cubic CuRh2O4, +1.5% strain applied along the [110] axis; DFT (PBEsol); cell volume per atom: 10.9 Å³ per atom; vs measured: unstrained CuRh2O4 (I41/amd): volume = 10.76 Å³/atom (295 K, diffraction)
Ti3N2O3 in Cmc21, (001) in-plane biaxial strain of +1.6%; PET-OMat-S (machine-learned potential); cell volume per atom: 12.0 Å³ per atom
Ba2FeMoO6 (barium iron molybdate) in P4/mmm, ordered P4/mmm structure with 33% unlike-atom pairs; DFT (PBEsol); cell volume per atom: 13.0 Å³ per atom; vs measured: Ba2FeMoO6 (Fm-3m): volume = 13.13 Å³/atom (diffraction)
CuBiO2 (copper bismuth oxide) in Immm, (010) in-plane biaxial strain of -1.5%; vdW-DF-C09; cell volume per atom: 16.0 Å³ per atom
intermetallic BaAuBi in P63/mmc; DFT (PBEsol); cell volume per atom: 31.6 Å³ per atom; vs measured: volume = 31.84 Å³/atom (diffraction)
corundum-type gallium oxide, (0001) in-plane biaxial strain of -2%; PET-OMat-S (machine-learned potential); cell volume per atom: 9.9 Å³ per atom; vs measured: unstrained Ga2O3 (C2/m): volume = 10.44 Å³/atom (273 K, diffraction)
In3GaP4 (indium gallium phosphide) in P-43m, -1% strain applied along the [110] axis; MACE-MPA-0+D3(BJ) (machine-learned potential); cell volume per atom: 24.4 Å³ per atom
TaNbO5 (tantalum niobium oxide) in Cm, (001) in-plane biaxial strain of -0.75%; DFT (PBE); cell volume per atom: 18.2 Å³ per atom